Computed values

compound & space group & system & functional & remark & result & measured \\
\hline
SnTi$_2$N$_2$O & I4mm & - & DFT-PBE & doubtful: it includes the strain energy of another functional's geometry & heat of formation -1.2 eV atom⁻¹ & - \\
half-Heusler TiPtSn & - & (001) biaxial strain, ε = +3% & DFT-PBEsol & doubtful & static dielectric constant ε$_0$ 27 & - \\
SiGe & P$\bar{6}$m2 & - & PET-OMat-S (machine-learned potential) & without LO-TO splitting & highest optical phonon frequency at Γ 448 cm⁻¹ & Si0.5Ge0.5 (diamond-type random alloy, Fd-3m): highest zone-centre phonon = 490 cm⁻¹ (film, 300 K, Raman scattering) \\
Zr3GeO8 & Cmmm & - & DFT-PBE & - & polycrystalline shear wave velocity 4.259 km/s; Debye temperature Θ$_D$ from the average sound velocity 613.4 K & - \\
ZrCS & C2/m & +2% biaxial strain in the (001) plane, other dimensions held & DFT-PBE & - & mean distance to the closest neighbouring atom 1.930 Å; shortest Zr–neighbor distance in the first coordination shell 2.318 Å; maximum first-shell Zr–neighbour separation r$_{max}$ 2.768 Å & - \\
In2Ga8As5Sb5 & Cm & +2% biaxial strain in the (001) plane, other dimensions held & DFT-PBEsol & - & mean distance to the closest neighbouring atom 2.557 Å; shortest As–neighbor distance in the first coordination shell 2.468 Å; maximum first-shell As–neighbour separation r$_{max}$ 2.660 Å & - \\
SnSSe & - & isolated sheet & DFT-r2SCAN & - & average two-dimensional elastic modulus E$_{2D}$ 68.74 N/m & - \\
Co$_2$Pt$_3$PdSi$_3$ & Amm2 & uniaxially strained by +1.5% along [100] & DFT-PBEsol & - & V/N 13 Å^3/atom & - \\